DFT results

- MnNiSeTe (space group P3m1): r2SCAN (remark: doubtful) calculated band gap E_g 0.00 eV
- baddeleyite TiO2(001) slab, 4.9 Å thin film: r2SCAN calculated band gap E_g 3.18 eV [expt.: bulk TiO2 (anatase, I41/amd): band gap = 3.2 eV (bulk)]
- Ta2O5 (space group Cmmm, #65): BLYP calculated band gap E_g 2.23 eV [expt.: Ta2O5 (phase not stated): band gap = 4.0 eV (approximate)]
- VC, slab model of the (001) surface, about 8 Å thick, with tungsten in place of the outermost vanadium: PBE calculated band gap E_g 0.00 eV
- Si (space group Cmcm, #63): HSEsol calculated band gap E_g 0.87 eV [expt.: Si (cubic, Fd-3m): band gap = 1.12 eV (298 K)]
- Li3As (space group Fm-3m, #225): HSE03 calculated band gap E_g 1.62 eV
- Bi2ZnS4 (space group I-42d, #122): PBE0@PBE (remark: doubtful: the k-points may have missed a band edge, or a crossing of bands) calculated band gap E_g 2.61 eV
- Sn3S4Se2 (space group Cm), sheet, 1 layer: HSE06@PBE calculated band gap E_g 1.72 eV
- hcp Cd (space group P63/mmc), (0001) surface, 7.9 Å film: PBEsol calculated band gap E_g 0.00 eV [expt.: bulk Cd (P63/mmc): band gap = 0 eV (a metal, no gap)]
- Hg2ZnTe3(010) slab (space group Imm2, #44), 13.8 Å thin film: HSEsol calculated band gap E_g 1.22 eV
- Ga6P3Sb2As (space group C2, #5): r2SCAN calculated band gap E_g 0.77 eV
- ScInAl2O6 (space group R3, #146): r2SCAN calculated band gap E_g 4.19 eV
- ordered ScCdIn0.5Ga0.5C2 (space group I-42m, #121): GW (G0W0 from PBE) calculated band gap E_g 0.67 eV
- YTaO4 (space group P2/c, #13): PBE0@PBE calculated band gap E_g 6.74 eV [expt.: band gap = 5.1 eV (powder, absorption edge and luminescence excitation)]
- NiSi2(100) slab (space group I4/mcm, #140), 11.0 Å thin film: PBEsol calculated band gap E_g 0.00 eV
- Mg4ZnS5 (space group C2/m), (100) surface, 10.6 Å film: HSE06@PBE calculated band gap E_g 2.26 eV
- HfWO4(100) slab (space group Pmn21, #31), 6.1 Å thin film: LDA calculated band gap E_g 0.24 eV
- ordered W0.5Mo0.5Te2, two-dimensional crystal: HSE06 calculated band gap E_g 1.54 eV
- HfSSe (space group P3m1, #156), two-dimensional crystal, layer count 5: PBE+D3(BJ) calculated band gap E_g 0.55 eV
- CuO(101) slab (space group P42/mmc, #131), 7.7 Å thin film: PW91 calculated band gap E_g 0.00 eV
- half-Heusler YNiBi(110) slab (space group F-43m, #216), 6.8 Å thin film: HSE06 (remark: doubtful: the step to a band edge, which was taken from another method's bands, may not hold here) calculated band gap E_g 0.00 eV
- ordered In0.5Ga0.5S0.5Se0.5 (space group R3m, #160), two-dimensional crystal, layer count 3: r²SCAN+D3(BJ) calculated band gap E_g 1.18 eV
- CdZn3SO3 (space group Pm, #6): PBEsol calculated band gap E_g 0.19 eV
- β-Si3N4 (space group P63/m), (0001) surface, 5.8 Å film: HSE06@PBE calculated band gap E_g 3.74 eV [expt.: bulk Si3N4 (amorphous): band gap = 5.0 eV (stoichiometric)]